Computed values

| formula | space group | system | method | remark | result | observed |
|---|---|---|---|---|---|---|
| Lu-Cd compound LuCd | Pm3̄m | with the lattice vectors of SmCd | DFT (PBEsol) | without LO-TO splitting | highest phonon wavenumber at q = 0 (without LO–TO splitting) 81 1/cm | - |
| Ba2ZnSb2 | Ibam | - | PET-MAD-S 1.6 (machine-learned potential) | - | average volume per atom 36 Å³/atom | volume 35.37 Å³/atom (200 K, diffraction) |
| MgNiO2 | R-3m | - | DFT (PBEsol) | - | largest atomic spin magnetic moment 1.565 Bohr magnetons | - |
| GeGa₂Sb₂Se₇ | P3m1 | - | DFT (PBE) | doubtful: it includes the strain energy of another functional's geometry | formation energy -0.3 eV per atom | - |
| SiO2 | P1 | - | PBE+D3(BJ) | - | average volume per atom 17 Å³/atom | volume 14.74 Å³/atom (diffraction) |
| W-Mo-Pt-Al compound WMoPt₃Al₇ | P312 | ε_biax = -1.5% in the (112̄0) plane | PET-OMat-S (machine-learned potential) | - | average volume per atom 15 Å³/atom | - |
| Fe-Pt compound Fe₃Pt | P4̄m2 | - | DFT (PBEsol) | - | DOS within ~0.4 eV of E_F 1.285 states/eV per atom; largest atomic spin magnetic moment 2.317 Bohr magnetons | Fe3Pt (ordered fcc, Pm-3m): ordered moment 2.7 μB (for Fe) |
| sodium lead arsenide (NaPbAs) | P4/nmm | - | PBE+D3(BJ) | - | formation energy -0.1 eV per atom | - |
| hexagonal WSi₂ | P6₂22 | - | DFT (PBEsol) | - | bulk modulus K 235 GPa | WSi2 (I4/mmm): bulk modulus 222 GPa |
| strontium calcium zinc nitride (SrCa₃Zn₂N₄) | Amm2 | ε_biax = -0.75% in the (001) plane | HSE06@PBE | - | calculated bandgap energy 1.8 eV | - |
| GdLaBr6 | - | sheet, on the lattice of GdYBr6 | DFT-LDA | - | magnetization M 0.9 μB/atom | - |
| tin germanide (SnGe₇) | P3m1 | - | DFT (PBEsol) | - | formation energy 0.0 eV per atom | - |
| cadmium mercury selenide (Cd₄HgSe₅) | Cm | - | MACE-MPA-0+D3(BJ) (machine-learned potential) | - | formation energy -0.5 eV per atom | - |
| L12 Ag₃In | - | at a pressure of 5 GPa | DFT (PBE) | - | average v_F 12.12 10⁵ m/s | - |
| cadmium zinc niobium selenide (CdZnNb₂Se₇) | C2 | - | HSE06@PBE | - | calculated bandgap energy 1.1 eV | - |
| fcc Ca | Fm3̄m | - | AM05 | - | DOS within ~0.2 eV of E_F 1.292 states/eV per atom; average v_F 3.690 10⁵ m/s | - |